First-principles data

| Compound | Space group | System | expt. | Method | Remark | Result |
|---|---|---|---|---|---|---|
| Zr2NbMo5 | C2/m | - | - | r2SCAN+SOC | - | calculated band gap 0.0 eV |
| PdPt5Ag2 | Immm, No. 71 | -1.6% uniaxial strain parallel to [001] | - | EAM (force field) | without LO-TO splitting | ω_max(Γ) 218 cm^-1 |
| MgPb3Sn2Se6 | P3m1, No. 156 | [11-20]–[1-100] shear strain: +1.8% | - | PET-OMAD-S (machine-learned potential) | - | lowest ω_opt(Γ) (< 0 if imaginary) 27.95 cm^-1 |
| RhSb | P6_3/mmc, No. 194 | - | RhSb (Pnma): volume = 18.23 Å³/atom (diffraction) | HSE06 | - | V/N 19 Å^3/atom |
| Fr2NaGaCl6 | Fm-3m, No. 225 | - | - | N12 | - | ⟨ε∞⟩ 2.927; mean long-wavelength refractive index 1.711; linear birefringence (e-ray index minus o-ray index) 0.000 |
| LaNi2Si2 | I4/mmm | on the lattice of ScNi2Si2 | - | PBEsol | doubtful: the average over energy may be far from the value at the Fermi level itself, and can even change the other way | density of states within about 0.2 eV of the Fermi energy 0.847 states/eV per atom |
| MgMo2O4 | Fd-3m, No. 227 | - | - | PBEsol | - | V/N 11 Å^3/atom |
| Hf3Zn2In | P4/mmm, No. 123 | - | - | r2SCAN | - | lattice parameter along the a axis 3.043 Å; c-axis length 12.26 Å; calculated density 11.43 g/cm^3; mean nearest-neighbour (NN) spacing 2.892 Å |
| In2Ga2AlAs5 | I-4m2, No. 119 | (001) plane strained biaxially by -1.6% | - | r2SCANh+SOC | - | calculated lowest direct band-gap energy E_dir 1.211 eV; strain energy per atom 4.364 meV/atom; average in-plane stress (tensile positive) -1.798 GPa |
| LiCdIrH6 | F-43m, No. 216 | - | - | HSE06 | - | calculated lowest direct band-gap energy E_dir 5.198 eV |
| ordered GaAs0.5Sb0.5 | Pmm2, No. 25 | - | GaAs0.5Sb0.5 (alloy, F-43m): band gap = 0.81 eV | M06-SX | - | calculated lowest direct band-gap energy E_dir 0.659 eV |
| K2CaCl4 | C2/m, No. 12 | - | - | PBEsol | - | Debye temperature ΘD from the average sound velocity 227.6 K; harmonic average of the effective mass of holes over crystal directions 1.626 m_e |
| CoRhAs2 | Pmn2_1, No. 31 | - | - | LDA | - | density of states within about 0.4 eV of the Fermi energy 0.531 states/eV per atom; formation energy referenced to the Pnma phases of RhAs and CoAs 44.99 meV/atom |
| LaFeIrSi2 | I-4m2, No. 119 | - | - | HSE06 | - | V/N 17 Å^3/atom |
| MnP-type WP | Pnma | -1% biaxial strain in the (010) plane | - | PBEsol | - | lowest ω_opt(Γ) (< 0 if imaginary) 131.4 cm^-1 |
| SrCu4In | F-43m | on the lattice of CaCu4In | - | WC | - | density of states within about 0.2 eV of the Fermi energy 0.440 states/eV per atom |
| TaNbW2C2 | P3m1, No. 156 | - | - | r2SCAN-L | - | density of states within about 0.2 eV of the Fermi energy 0.347 states/eV per atom |
| BaSrI2Cl2 | R3m, No. 160 | - | - | r2SCAN | - | me* 0.81 m_e |
| TaNbCo3Cu | R3m, No. 160 | (0001) plane strained biaxially by -1.5% | - | r2SCAN | - | V/N 12 Å^3/atom |
| Cs2PdF6 | Fm-3m, No. 225 | - | - | HSE06@PBE | - | calculated band gap 4.5 eV |
| TaNbW8Mo2 | Cm, No. 8 | - | - | PBEsol | doubtful: it relaxed to a cell whose proportions differ from the given one's by over 8% | ΔEf -0.1 eV atom⁻¹ |
| Sc6Bi4SeS | C2/m | - | - | BEEF-vdW | - | calculated band gap 0.0 eV |
| Sn2SiGe3 | Imm2, No. 44 | - | - | rev-vdW-DF2 | doubtful: it includes the strain energy of another functional's geometry | ΔEf 0.1 eV atom⁻¹ |
| ZnPb3O4 | Pmm2 | on the lattice of ZnSn3O4 | - | rVV10 | without LO-TO splitting | ω_max(Γ) 576 cm^-1 |
| Cs2SF4Cl2 | I4/m, No. 87 | - | - | r2SCAN | - | harmonic average of the effective mass of holes over crystal directions 3.702 m_e |
| TiWNbC3 | P3m1, No. 156 | - | - | SevenNet-l3i5 (machine-learned potential) | - | bulk modulus 301 GPa |
| InLaYAl | F-43m | - | - | PET-MAD-S 1.6 (machine-learned potential) | - | ΔEf -0.5 eV atom⁻¹ |
| HgF2 | P3m1, No. 156 | - | HgF2 (Fm-3m): formation enthalpy = -100 kcal/mol (298 K) | rVV10 | - | ΔEf -1.5 eV atom⁻¹ |
| Sc3RhZn2 | P4/mmm | - | - | HISS+SOC | - | calculated band gap 0.0 eV |
| LiAlSe2 | P-3m1, No. 164 | - | - | PBEsol | - | me* 0.35 m_e |
| HfIr2Ga | I4/mmm, No. 139 | (001) plane strained biaxially by -1.6% | - | r2SCAN+D3(BJ) | - | density of states within about 0.2 eV of the Fermi energy 0.236 states/eV per atom; average Fermi velocity 9.003 10⁵ m/s; strain energy per atom 8.716 meV/atom; average in-plane stress (tensile positive) -5.620 GPa |
| BaPb2F6 | Immm | - | - | PBEsol | - | V/N 18 Å^3/atom |